Computed values

According to r2SCAN, Cd4GeS5 (space group I4/mmm) has a volume per atom of 20.2 Å³/atom.
At the r2SCAN+D3(BJ) level, SiP (space group R-3m) shows a volume per atom of 20.2 Å³/atom. Measurements on SiP (Cmc21) find a volume of 20.64 Å³/atom (293 K, diffraction).
According to MACE-MPA-0 (machine-learned potential), SnCa<sub>8</sub>GeP<sub>2</sub> (space group No. 139) has a volume per atom of 29.9 Å³/atom.
According to PET-MAD-S 1.6 (machine-learned potential), Y<sub>2</sub>CS (space group No. 194) has a volume per atom of 19.3 Å³/atom.